Simulation summary

When tetragonal PbSe (#139) is calculated with LDA, the bulk modulus is 60 GPa. Measurements on PbSe (rock salt, Fm-3m) find a bulk modulus of 47.9 GPa (298 K, high-pressure neutron powder diffraction).
We ran GFN1-xTB (tight binding) on fcc Cu and found that its bulk modulus is 72 GPa. When it is measured, the bulk modulus is 140 GPa (cold-drawn).
When wurtzite GaAs is calculated with LDA, the bulk modulus is 73 GPa. Measurements on GaAs (F-43m) find a bulk modulus of 75.5 GPa.
We ran PET-OMAD-S (machine-learned potential) on trigonal CdZn₂S₃ (#156) and found that its bulk modulus is 69 GPa.
When cubic MgLa₄P₄O (#215) is calculated with MACE-MPA-0 (machine-learned potential), the bulk modulus is 68 GPa.
We ran PBE on tetragonal Pb₂SnTiO₆ (#99) and found that its bulk modulus is 71 GPa.
When hexagonal NbTa₂CN₂ (#187) is calculated with PET-OMAD-S (machine-learned potential), the bulk modulus is 295 GPa.
We ran SevenNet-l3i5 (machine-learned potential) on ZrSi (Fm-3m) and found that its bulk modulus is 132 GPa.